Simulation summary

KBe2BO3F2 in R32, No. 155, starting from the C2 structure
functional: PBE0@PBE
calculated band gap: 8.8 eV
expt.: optical gap = 9.7 eV (7 K, lowest)

CsSrCl3 in Cmcm
functional: HSE06@PBE
calculated band gap: 6.8 eV

Pb2HfSnO6 in I4/m, +1.6% biaxial strain in the (100) plane
functional: HSE06@PBE
calculated band gap: 3.5 eV

BaCaHf2O6 in Amm2, No. 38, in the unit cell of BaSrHf2O6
functional: DFT (LDA)
calculated band gap: 3.6 eV

Hg2Cd4Se5Te in P3m1, No. 156
functional: DFT (LDA)
calculated band gap: 0.0 eV

YSc2In3N6 in Imm2, No. 44
functional: hybrid DFT (HSE06)
calculated band gap: 1.6 eV

InGaAl2O6 in R3, No. 146
functional: DFT (LDA)
calculated band gap: 2.8 eV

MnFeCoGe in F-43m
functional: optB88-vdW
calculated band gap: 0.0 eV
expt.: band gap = 0 eV (metallic, no gap)

anhydrous magnesium chloride in P4_2/mnm, No. 136, (001) in-plane biaxial strain of +1%
functional: HSE06@PBE
calculated band gap: 5.9 eV
expt.: unstrained MgCl2 (R-3m): band gap = 7.5 eV (estimated from Cl K X-ray emission and absorption spectra)

K2TaNbO6 in Fm-3m
functional: GW (G0W0 from PBE)
calculated band gap: 2.6 eV
expt.: KTa0.5Nb0.5O3 (alloy): band gap = 3.6 eV

Hf3WC4 in R-3m
functional: DFT-PBE
calculated band gap: 0.0 eV

HfMoN2 in P-6m2, No. 187, (10-10) in-plane biaxial strain of +1.6%
functional: rSCAN
calculated band gap: 0.0 eV